First-principles data

Compound & Space group & System & lab value & Method & Result \\
\hline
NaMg2CoH4 & I-42m & - & - & DFT-PBE & magnetic moment per atom 0.00 μB/atom \\
Ag$_{2}$FeO$_{2}$ & P-3m1 & - & - & DFT-r2SCAN & atomic volume 13.3 Å³/atom \\
β-TiFeH & Pmma & - & - & DFT-r2SCAN & crystallographic density D$_{x}$ 5.94 g/cm^3; ΔE vs. competing phases 124 meV atom⁻¹; cohesive energy of the solid 4.15 eV atom⁻¹; N(E$_{F}$) 0.39 per eV per atom \\
Ba$_{5}$Al$_{2}$Pb & I4/mcm & spin-paired calculation & - & DFT-r2SCAN & ΔE$_{f}$ -0.36 eV atom⁻¹ \\
Li2PdCuH6 & Fm-3m & - & - & DFT-r2SCAN & ΔE$_{f}$ -0.20 eV atom⁻¹ \\
TaNbCN & R3m & - & - & DFT-r2SCAN & modulus of rigidity (G) 174.7 GPa; Young's modulus 442 GPa \\
MnCr$_{2}$Te$_{2}$Se$_{2}$ & R3m & - & - & DFT-r2SCAN & calculated band gap E$_{g}$ 0.23 eV \\
Sc$_{2}$ClF$_{5}$ & Imm2 & - & - & r2SCAN+rVV10 & calculated band gap E$_{g}$ 4.87 eV \\
CaVSi$_{2}$O$_{6}$ & C2/c & - & - & DFT-HSE06 & calculated E$_{g}$^dir 3.36 eV; crystallographic density D$_{x}$ 3.56 g/cm^3 \\
PrRhTe & I4$_{1}$md & - & - & DFT-r2SCAN & atomic volume 24.5 Å³/atom \\
K2Mn3V2O8(CO3) & P63/m & - & volume 13.81 Å³/atom (293 K, diffraction) & r2SCAN+U & atomic volume 13.8 Å³/atom \\
La$_{4}$Ni$_{4}$O$_{11}$ & C2/c & - & - & r2SCAN+U & crystallographic density D$_{x}$ 7.03 g/cm^3; ΔE vs. competing phases 42 meV atom⁻¹; N(E$_{F}$) 0.01 per eV per atom \\